We ran r2SCAN+rVV10 on VMoTe4 in P-6m2 and found that its volume is 26 Å³/atom.

We ran r²SCAN on Li3InH6 in No. 14 and found that its volume is 10 Å³/atom.

We ran r²SCAN on CsSr2NpO5 in No. 71 and found that its volume is 18 Å³/atom.

When Fr2BaNb2O7 in No. 12 is calculated with r²SCAN, the volume is 17 Å³/atom.

When Tb3Os4Ge13 in Pm-3n is calculated with r²SCAN, the volume is 18 Å³/atom.

We ran r2SCAN+rVV10 on C10H16Br2N2O2S in No. 2 and found that its volume is 10 Å³/atom.

We ran r2SCAN+U+rVV10 on KCu2OsBr8 in No. 2 and found that its volume is 29 Å³/atom.

We ran r²SCAN on Rb2SiP4O13 in No. 2 and found that its volume is 14 Å³/atom. Measurements on it find a volume of 13.85 Å³/atom (diffraction).